Calculated properties

Task: estimate the DFT (r2SCAN) result for KNbO3 [Pm-3m] (-1.2% uniaxial strain along [111]).
Answer: strain energy per atom 1.637 meV/atom and stress along the uniaxial loading direction (positive for tension) -3.195 GPa

Q: What does WC give for Nb2CN [#164] (P-3m1 ordered phase, 8% dissimilar pairs)?
A: The DOS within ~0.4 eV of E_F is 0.391 states/eV per atom.

Q: What does MS2 give for Mn2Al2PbSi [#99] (remark: doubtful: it includes the strain energy of another functional's geometry)?
A: The heat of formation is 0.03 eV atom⁻¹.

Q: What does r2SCANh give for In4P3As [#38]?
A: The calculated band-gap energy is 1.01 eV.

Task: estimate the DFT (LDA) result for CdPbSe2 [#166] (remark: doubtful: the gap is so narrow that the bands may be inverted).
Answer: effective mass of electrons 0.19 m₀

Task: estimate the PBEsol+U result for HfZr2TiSe8 [P-4m2].
Answer: atomic volume 22.7 A^3/atom

When BP (sphalerite, F-43m) is measured, the density is 2.97 g/cm³ (theoretical (X-ray) density).
Q: What does rev-vdW-DF2 give for BP [#187]?
A: The calculated density is 2.157 g/cm^3, the mean nearest-neighbour distance is 1.855 Å, the a is 3.212 Å, the c is 7.200 Å and the mean distance between the phosphorus site and the 3 closest atoms is 1.855 Å.

Experiment gives SiC (3-layer polytype, F-43m) a Debye temperature of 1110 K (calorimetric, T→0 limit from published cryogenic heat capacities).
Q: What does SevenNet-l3i5 (machine-learned potential) give for rock salt SiC [#225]?
A: The Debye temperature (elastic) is 1117 K.

Q: What does TPSS give for PbTiO3 [#127] (remark: doubtful: it includes the strain energy of another functional's geometry)?
A: The energy relative to the Pm-3m phase is -0.07 meV/atom.

Task: estimate the DFT-PBEsol result for ZrN [#194] (biaxial ε_∥ = +1.5%, (0001) plane).
Answer: ε_⊥ (normal to the (0001) plane) -0.649 %

Q: What does DFT-PBE give for ZrNiGe2Si2 [#5]?
A: The atomic volume is 16.1 A^3/atom.

Q: What does DFT (r2SCAN) give for YScIn2N4 [Cm] (+1% biaxial strain in the (100) plane)?
A: The longest N–neighbour distance in the first coordination sphere is 2.413 Å and the ε_⊥ (normal to the (100) plane) is -0.516 %.

Q: What does DFT (LDA) give for Pb3C2Ge [#156] (3 GPa)?
A: The atomic volume is 20.6 A^3/atom.

Task: estimate the DFT-PBE result for BaPbNb2O6 [Fm-3m].
Answer: heat of formation -2.45 eV atom⁻¹

Task: estimate the DFT-PBEsol result for cubic pyrochlore Sc2Ge2O7 (biaxial ε_∥ = +1.6%, (111) plane).
Answer: strain energy per atom 6.149 meV/atom and direction-averaged in-plane stress σ_ip (positive for tension) 6.174 GPa

Task: estimate the DFT-PBEsol result for CaCl2-type CaBr2 [#58].
Answer: longest Ca–neighbour distance in the first coordination sphere 2.890 Å

Task: estimate the PBE+U result for LiV2F7 [C2/c].
Answer: heat of formation -3.22 eV atom⁻¹

As measured, CoFe (CsCl type (B2), Pm-3m) at ambient pressure has a saturation moment per atom of 2.35 μB (atomically ordered).
Q: What does DFT-PBEsol give for B2 CoFe [#221] (5 GPa)?
A: The magnetic moment is 2.24 μB per atom.

Experimentally, PdTe (P63/mmc) has a = 4.14 Å (NiAs type) and a density of 9.18 g/cm³ (kotulskite, nickeline type).
Task: estimate the DFT (r2SCAN) result for NiAs-type PdTe.
Answer: a 4.184 Å, c 5.738 Å, calculated density 8.935 g/cm^3 and mean nearest-neighbour distance 2.809 Å

Q: What does PET-MAD-S 1.6 (machine-learned potential) give for TaNbP2 [P3m1] (remark: without LO-TO splitting)?
A: The highest phonon wavenumber at q = 0 (without LO–TO splitting) is 445 cm^-1.

Task: estimate the SCAN result for RuGe2 [#64].
Answer: calculated band-gap energy 0.00 eV

Task: estimate the MACE-MPA-0 (machine-learned potential) result for HfTa2NbN4 [#10].
Answer: polycrystalline shear modulus in the Voigt-Reuss-Hill approximation 60.18 GPa, isotropic Young's modulus in the Voigt–Reuss–Hill (VRH) scheme 169.9 GPa, Poisson's ratio (Voigt–Reuss–Hill average) 0.412, polycrystalline longitudinal sound velocity 5.586 km s⁻¹, transverse acoustic velocity v_T in polycrystalline form 2.165 km s⁻¹ and Debye temperature (elastic) 327.2 K

Task: estimate the DFT (r2SCAN) result for Co2TiAg [#25] (with the lattice vectors of Co2NiAg).
Answer: magnetic moment 0.56 μB per atom

Task: estimate the DFT-PBEsol result for Na2Sr2CS [#174] (uniaxially strained by -1.5% along [0001]).
Answer: atomic volume 21.4 A^3/atom